DFT results

When ordered In0.75Al0.25N (Pm) (uniaxial strain ε = -2% along [100]) is calculated with r²SCAN, the mean atomic volume is 14.1 Å^3/atom.

We ran r²SCAN on CaF2 (Fm-3m) and found that its formation enthalpy is -4.23 eV/atom. As measured, CaF2 (Fm-3m) has a formation enthalpy of -1228 kJ/mol (298 K).

When SnSi3 (P-4m2) is calculated with MACE-MPA-0 (machine-learned potential), the Hill-averaged shear modulus GH is 31.84 GPa, the Young's modulus (Voigt–Reuss–Hill average) is 83.55 GPa, the C11 is 119.9 GPa, the C12 is 41.73 GPa, the C13 is 59.28 GPa and the C33 is 107.0 GPa.

When manganese monoselenide (R-3m) is calculated with SevenNet-0 (machine-learned potential), the mean atomic volume is 20.0 Å^3/atom. Experiment gives MnSe (P63mc) a volume of 24.70 Å³/atom (diffraction).

When WZn3S6 (Fm-3m) is calculated with PBE, the mean atomic volume is 21.4 Å^3/atom.

When B2 ScPt (Pm-3m) is calculated with PBEsol, the formation enthalpy is -1.20 eV/atom. Experiment gives it a formation enthalpy of -209.6 kJ/mol.

We ran PET-OMat-S (machine-learned potential) on zincospiroffite (Zn2Te3O8) (+3% biaxial (001) strain at constant perpendicular cell length) and found that its E(ε) − E(0) is 8.291 meV/atom and its half-trace of the in-plane stress tensor (compression negative) is 2.611 GPa.

When NbHfCN (R3m) (uniaxial strain ε = -1% along [0001]) is calculated with PBEsol, the mean atomic volume is 11.2 Å^3/atom.

We ran PBE on an isolated sheet of indium(II) sulfide (ΔL/L0 = +1.6% along the in-plane direction orthogonal to a shortest lattice vector, other dimensions clamped) and found that its E(ε) − E(0) is 1.065 meV/atom and its σ2D (uniaxial, tensile positive) is 0.909 N/m.

When BiSnSbS4 (I-4m2) (under an applied pressure of 3 GPa) is calculated with PBE, the relative volume variation is -5.083 %.

We ran non-SCC DFTB (tight binding) on silicon(IV) oxide (P1) (biaxially strained by +2% in the (001) plane) and found that its mean atomic volume is 16.5 Å^3/atom. Experiment gives unstrained SiO2 (P1) a volume of 14.74 Å³/atom (diffraction).

We ran PBEsol on ZrVSi2 (Pmc21) (on the lattice of ZrTiSi2) and found that its average DOS within approximately ±0.2 eV of the Fermi level is 0.724 states/eV per atom.

We ran Stillinger-Weber (force field) on zinc-blende ZnSe (biaxially strained by -3% in the (001) plane) and found that its E(ε) − E(0) is 12.26 meV/atom and its half-trace of the in-plane stress tensor (compression negative) is -3.079 GPa.

We ran PBE on CdGe2SiS5 (Cm) (fixed PbGe2SiS5 cell) and found that its avg. NN distance rNN is 2.393 Å and its average distance from the Cd site to its 6 nearest neighbors is 2.846 Å.

We ran PBEsol on hexagonal gallium mononitride (biaxially strained by +2.4% in the (11-20) plane) and found that its computed Eg is 1.48 eV. Experiment gives unstrained GaN (P63mc) a band gap of 3.4 eV (bulk).

When NaLiMg2F6 (Amm2) (at 10 GPa) is calculated with HSE06@PBE, the computed direct gap Eg,dir is 10.18 eV.